Calculated properties

SnZnPAs in R3m, neutral zinc-on-phosphorus antisite defect, 28-atom host supercell | DFT (PBE) | density of states within about 0.4 eV of the Fermi energy 0.175 states/eV per atom
BiBr3 in P-31m | MACE-MPA-0+D3(BJ) (machine-learned potential) | volume per atom 36 A^3/atom [experiment: BiBr3 (C2/m): volume 36.37 Å³/atom (diffraction)]
3C-SiC in F-43m, (110) surface, 4.6 Å film, hydrogen-capped | SCAN | ionization potential 5.4 eV
TiHfGeSi3 in C2 | DFT (PBEsol) | formation energy -0.6 eV per atom
ZnCdMg2O4 in R3m, zinc-site gallium, 1 of 4 replaced | revPBE | calculated maximum bandgap in the neighbourhood of the Fermi energy 1.135 eV | calculated electronic gap between occupied and empty levels 0.000 eV
In5Mg(10-10) surface in P-62m, film 20.2 angstroms in thickness | r2SCAN meta-GGA | work function 4.0 eV
4H-Ge, neutral lattice vacancy (site 2 of 2), 32-site supercell, all Δμ = 0 relative to the elemental phases | GFN1-xTB (tight binding) | defect formation energy 0.8 eV
Ta4ZnSiC2 in P-6m2 | DFT (PBEsol) | density of states within about 0.4 eV of the Fermi energy 0.412 states/eV per atom